crystal & space group & system & method & remark & formation energy per atom [eV per atom] & expt. \\
\hline
orthorhombic ErFeO$_{3}$ & - & - & HSE & - & -2.79 & formation enthalpy = -1400 kJ/mol (298.15 K, solid-state electrochemical cells and DSC) \\
BLiO$_{3}$Sr & P2$_{1}$/c & - & HSEsol & - & -2.80 & - \\
CsCl-type TmCd & Pm-3m & - & LAK & - & -0.27 & - \\
Li2TiGeO5 & P4/nmm & - & BLYP & - & -2.44 & - \\
Rb2CuCl4 & Cmce & - & r²SCAN & - & -1.63 & - \\
wurtzite CuH & - & - & vdW-DF-cx & - & 0.14 & formation enthalpy = 5.1 kcal/mol (298 K) \\
rhombohedral LaAlO3 & R-3c & - & r2SCAN0 & - & -3.71 & formation enthalpy = -3.7345 eV/atom (perovskite, 298 K) \\
GeHfO$_{4}$ & I4$_{1}$/a & - & r2SCAN+D3 & - & -2.87 & - \\
cubic CdIn$_{2}$S$_{4}$ & - & - & r2SCAN0 & - & -0.88 & - \\
D022 NbAl3 & I4/mmm & - & vdW-DF3-opt2 & - & -0.42 & - \\
HI$_{3}$O$_{9}$Sr & P2$_{1}$/c & - & vdW-DF2 & - & -0.96 & - \\
NaBO2 & R-3c & - & r2SCAN0 & - & -2.47 & formation enthalpy = -975.7 kJ/mol (298 K) \\
Cu4O3 & I41/amd & - & BLYP & - & -0.64 & - \\
BeI$_{2}$ & I4$_{1}$/acd & - & PBE+D3 & - & -0.51 & BeI2 (phase not stated): formation enthalpy = -192.5 kJ/mol (298.15 K) \\
KBH4 & P42/nmc & - & MACE-MPA-0 (a learned potential that was trained on PBE), at its own relaxed structure and not DFT's & - & -0.39 & KBH4 (Fm-3m): formation enthalpy = -226.9 kJ/mol (single crystal, 298.15 K) \\
O$_{20}$P$_{5}$Rb$_{3}$Ti$_{3}$ & Pca2$_{1}$ & - & revPBE+D3 & - & -2.45 & - \\
rock-salt TaC & Fm-3m & - & rev-vdW-DF2 & - & -0.67 & formation enthalpy = -34.2 kcal/mol (NaCl type, 298 K) \\
Ga$_{2}$Ru & Fddd & - & vdW-DF3-opt2 & - & -0.36 & formation enthalpy = -123 kJ/mol, or -0.425 eV per atom (give or take 0.017, by direct synthesis calorimetry) \\
θ-Al$_{2}$Cu & - & - & PBE0 & - & -0.16 & formation enthalpy = -40.2 kJ/mol (θ) \\
Sc$_{5}$Si$_{3}$ & P6$_{3}$/mcm & - & r2SCANh & - & -0.82 & formation enthalpy = -719.1 kJ/mol, or -0.9316 eV/atom (solute-solvent drop calorimetry at 1473 K) \\
rock salt TeYb & - & - & GGA-PBE & - & -1.52 & - \\
NiAs-type AsMn & - & on the r2SCAN structure & RPA & from α-Mn and grey As & -0.38 & formation enthalpy = -59 kJ/mol (single crystal, 298.15 K) \\
H4B2O4 & P21/c & - & LAK & - & -1.44 & H4B2O4 (phase not stated): formation enthalpy = -335.6 kcal/mol, or -1.455 eV/atom (single crystal, 298 K, reaction calorimetry) \\
rock salt NZr & - & - & r2SCAN0 & - & -1.95 & formation enthalpy = -87 kcal/mol, or -1.89 eV/atom (298 K) \\
Al$_{5}$Co$_{2}$ & P6$_{3}$/mmc & - & r2SCAN+D4 & - & -0.41 & formation enthalpy = -70 kcal/mol (298 K) \\
CdCl2 & R-3m & - & r2SCAN0 & - & -1.42 & formation enthalpy = -93.6 kcal/mol, or -1.35 eV/atom (CdCl2 type, 298 K) \\
hexagonal Br$_{3}$La & - & - & BEEF-vdW & - & -2.05 & formation enthalpy = -907.09 kJ/mol (298 K) \\
CsDyCdSe3 & Cmcm & - & revPBE+D3 & - & -1.35 & - \\
C15 LuRh$_{2}$ & Fd$\bar{3}$m & - & HSE & - & -0.82 & - \\
marcasite-type RuP2 & Pnnm & - & GGA-PBE & - & -0.64 & - \\
half-Heusler LuPtBi & F-43m & - & vdW-DF-cx & - & -0.96 & - \\
Re2Al & I4/mmm & - & r2SCAN+D3 & - & -0.32 & - \\